Calculations on Co$_2$PtNi (Pmmm) with PET-OMat-S (machine-learned potential) yield a Voigt–Reuss–Hill shear modulus of 94.57 GPa, a Hill-averaged Young's modulus of 241.5 GPa, a ν$_{VRH}$ of 0.277, a longitudinal wave velocity of the polycrystalline aggregate of 4.923 km/s, a polycrystalline shear wave velocity of 2.736 km/s and a Debye temperature from elastic constants of 393.9 K. With PBE+D3(BJ), we obtain for ordered W$_{0.75}$Mo$_{0.25}$S$_{1.5}$Se$_{0.5}$ (Imm2) ((010) plane strained biaxially by +2%, remaining dimensions unchanged) a m$_h$* (harmonic average over directions) of 0.673 m₀, a strain energy per atom of 11.78 meV per atom and an avg. in-plane stress (+ = tension) of 5.196 GPa. Calculations on CeIr$_5$ (P6/mmm) (at 15 GPa) with GGA-PBEsol yield a volume of 16.2 Å3/atom. Experiment gives CeIr5 (P6/mmm) at ambient pressure a volume of 17.43 Å³/atom (diffraction). With DFT-LDA, we obtain for MnS (manganese sulfide) (Cmc2$_1$) a max. atomic spin moment m$_s$ of 3.591 μ_B. In experiments on MnS (Fm-3m), the ordered moment is 4.54 μB (powder, for Mn, 4.2 K, neutron diffraction). Calculations on CTi$_3$O$_8$ (R3m) with GGA-PBEsol yield a volume of 19.7 Å3/atom. Calculations on SrZnH4 (P4/mmm) with GGA-PBE yield a volume of 11.7 Å3/atom. With GGA-PBEsol, we obtain for Ba$_3$Si$_6$N$_4$O$_9$ (P3) ((0001) biaxial strain, ε = -1.5%) a unit-cell edge length a of 7.166 angstrom, a c-axis lattice parameter of 6.862 angstrom, a volumetric mass density of 4.247 g cm⁻³, a mean nearest-neighbor separation of 1.788 angstrom, a minimum first-shell distance around Ba of 2.639 angstrom and a distance from Ba to its farthest first-shell neighbor of 3.171 angstrom. With GGA-PBE, we obtain for Sr2ZnWO6 (P21/c) (+0.75% biaxial strain in the (001) plane) a volume of 13.0 Å3/atom. Experimentally, unstrained Sr2ZnWO6 (P21/c) has a volume of 12.52 Å³/atom (diffraction). With r2SCAN+rVV10, we obtain for AlSb$_2$PTe$_5$ (P$\bar{3}$m1) (P$\bar{3}$m1-type order, 33% pairs of dissimilar atoms) (remark: doubtful: it includes the strain energy of another functional's geometry) a relative energy vs. P3m1 ordering of 1.370 meV per atom. Calculations on ordered Zr$_{0.5}$Ti$_{0.5}$Cu (P4mm) ((001) biaxial strain, ε = +1%) with GGA-PBEsol yield a volume of 15.5 Å3/atom. With r2SCANh, we obtain for NiI$_2$ (nickel iodide) (C2/m) a max. atomic spin moment m$_s$ of 1.532 μ_B. As measured, NiI2 (C2/m) has an ordered moment of 1.6 μB (for Ni, 4.2 K). With r2SCAN meta-GGA, we obtain for ordered GaSb$_{0.75}$P$_{0.25}$ (P$\bar{4}$3m) a Voigt–Reuss–Hill shear modulus of 38.15 GPa, a Hill-averaged Young's modulus of 94.43 GPa, an elastic stiffness c11 of 97.39 GPa, an elastic stiffness c12 of 41.31 GPa and an elastic stiffness c44 of 46.88 GPa.